Simulation summary

Ru₂Ga₃ (I4/mmm), uniaxial [100] strain of -0.75% / HISS / calculated band gap: 0.00 eV
SrScAgTe3 (Cmcm) / BLYP / calculated band gap: 0.65 eV
LiSrAs (P6₃/mmc) / DD-RSH-CAM / calculated band gap: 1.90 eV
ordered Sc₀.₈₇₅In₀.₁₂₅N (Cmmm) / DSH / calculated band gap: 1.74 eV
ordered Mo₀.₂₅W₀.₇₅O₃ (P1) / HISS / calculated band gap: 3.55 eV
ordered NbAs₀.₅P₀.₅ (R3m) / GGA-PBEsol / calculated band gap: 0.00 eV
Mg2Y6Ga3Si (I4mm) / HSE12+SOC / calculated band gap: 0.00 eV
BeO (P42/mnm), +4.5% biaxial strain in the (110) plane / HSE / calculated band gap: 8.25 eV; vs experiment: unstrained BeO (wurtzite, P63mc): band gap 10.6 eV
LaLu3O6 (Pmn21) / HSE / calculated band gap: 3.93 eV
Ca2Cu3Ga (Cm) / BEEF-vdW / calculated band gap: 0.00 eV
Sc4AsSe3 (Cmmm), +3% biaxial strain in the (001) plane, other dimensions held / DFT-LDA / calculated band gap: 0.00 eV
BaLaTeS (C2/m) / HSEsol / calculated band gap: 0.00 eV
MnFe₂Si (Fm-3m), +1.5% [001] uniaxial strain, lateral dimensions fixed / HSE / calculated band gap: 0.00 eV
SrNbSbO₆ (P312) / HSE03 / calculated band gap: 4.06 eV
KY₂NbO₆ (C2/m), in the unit cell of KLa₂NbO₆ / GGA-PBEsol / calculated band gap: 3.68 eV
Ti₄TaCo₃ (P4/mmm), uniaxial [110] strain of -0.8% / GGA-PBEsol / calculated band gap: 0.00 eV
Y2RuNi (P4/mmm) / PBEsol+SOC / calculated band gap: 0.00 eV
VTe₂ (P-3m1), +2.4% [1-100]/[0001] shear strain / HSE06+D3(BJ) / calculated band gap: 0.00 eV
Ir₃InAl₂ (P4/mmm) / GGA-PBEsol / calculated band gap: 0.00 eV
rock-salt YN (Fm-3m), +3% uniaxial strain along [001], other dimensions held / TM / calculated band gap: 0.20 eV; vs experiment: unstrained YN (Fm-3m): band gap 1.5 eV
SrO₂ (Cmcm), uniaxial [001] strain of +2.25% / DFT-LDA / calculated band gap: 2.33 eV
orthorhombic SrCuO₂, (010) biaxial strain, ε = -1% / r²SCAN+SOC (remark: doubtful: a missing or small moment may come from starting with too little spin, or none) / calculated band gap: 0.00 eV; vs experiment: unstrained SrCuO2 (Cmcm): band gap 1.42 eV (single crystal, 300 K, polarized absorption)
LaPbSbO₆ (P312), P = 15 GPa / PBEsol+D3(BJ) / calculated band gap: 2.50 eV
BiInSb₂Te₆ (Imm2) / rVV10 / calculated band gap: 0.00 eV